Simulation summary

Ta₃O₇F [Cmm2, no. 35] by DFT-PBEsol => formation energy -3.0 eV/atom
LiCaNiH₆ (lithium calcium nickel hydride) [F4̄3m, no. 216], no spin by DFT-r2SCAN => formation energy -0.4 eV/atom
Mg-Zr-Cu compound MgZrCu₂ [P4/mmm, no. 123], no spin by DFT-r2SCAN => formation energy -0.1 eV/atom
MgHfNi2H6 [Amm2] by DFT-r2SCAN => formation energy -0.3 eV/atom
Zr₅Cr₂H₁₃ (zirconium chromium hydride) [I4̄m2, no. 119] by DFT-r2SCAN => formation energy -0.5 eV/atom
Al3PS3 [Pc] by r2SCAN+rVV10 => formation energy -1.1 eV/atom
NaZnN (sodium zinc nitride) [Pmn2₁, no. 31] by r2SCANh => formation energy -0.1 eV/atom
NiMnF₄ (nickel manganese fluoride) [C2/m, no. 12] by r2SCAN+U => formation energy -2.5 eV/atom
Mg₄Mn₅V₆O₂₄ (magnesium manganese vanadium oxide) [I4̄, no. 82] by r2SCAN+U => formation energy -2.5 eV/atom
Ti5Hg2C3 [R-3m] by DFT-r2SCAN => formation energy -0.8 eV/atom
thortveitite-type Sc2Ge2O7 [C2/m] by DFT-PBE => formation energy -2.5 eV/atom
Li₄PdCdGe₂ (lithium palladium cadmium germanide) [R3m, no. 160] by DFT-r2SCAN => formation energy -0.4 eV/atom
layered perovskite K₂ZnF₄ by DFT-HSE06 => formation energy -2.7 eV/atom
Sr4Ti2Sb2O11 [I4/m] by DFT-r2SCAN => formation energy -2.8 eV/atom
Ca₂PdN₂ (calcium palladium nitride) [Immm, no. 71] by HSEsol => formation energy -0.5 eV/atom
HfNiP (hafnium nickel phosphide) [Pnma, no. 62] by DFT-PBE => formation energy -1.1 eV/atom
KNaS (potassium sodium sulfide) [P4̄3m, no. 215] by DFT-r2SCAN => formation energy -1.2 eV/atom
CuPN2 [Pna21] by DFT-r2SCAN => formation energy -0.2 eV/atom
ordered Sr₀.₅Ca₀.₅ [P6̄m2, no. 187] by DFT-PBE => formation energy 0.0 eV/atom
CuPO₃ [R3, no. 146] by DFT-PBE => formation energy -1.5 eV/atom
PON [Ima2] by r2SCAN+rVV10 => formation energy -1.3 eV/atom [experimental value: PON (alloy, I-42d): formation enthalpy -371.7 kJ/mol, or -1.284 eV/atom (298 K, high-temperature solution calorimetry in sodium molybdate melt)]
K2CuFeCl6 [P4/mnc] by r2SCAN+rVV10 => formation energy -1.6 eV/atom
Ra₂SiS₄ [Pnma, no. 62] by r2SCANh => formation energy -1.9 eV/atom
NaAgPdBr₆ (sodium silver palladium bromide) [R3, no. 146] by r2SCAN+rVV10 => formation energy -0.7 eV/atom
MnCl [R-3m] by r2SCAN+U+rVV10 => formation energy -1.0 eV/atom
SrIn₂Se₄ (strontium indium selenide) [Cccm, no. 66] by r2SCAN+rVV10 => formation energy -1.2 eV/atom
ordered BaTe₀.₅Se₁.₅ [Pc, no. 7] by r2SCAN+rVV10 => formation energy -1.6 eV/atom
Y-Ni-Pt compound Y₄NiPt₃ [Pmm2, no. 25], no spin by DFT-r2SCAN => formation energy -1.1 eV/atom
Na₃Ni₃PtO₈ (sodium nickel platinum oxide) [P1̄, no. 2] by r2SCAN+U => formation energy -1.3 eV/atom
SrV₂F₆ (strontium vanadium fluoride) [P3̄1m, no. 162] by r2SCAN+U => formation energy -3.4 eV/atom
(SCl₃)(SO₃Cl) [P3̄, no. 147] by r2SCAN+D4 => formation energy -0.6 eV/atom
LiAgFeF6 [P42nm] by r2SCANh => formation energy -2.4 eV/atom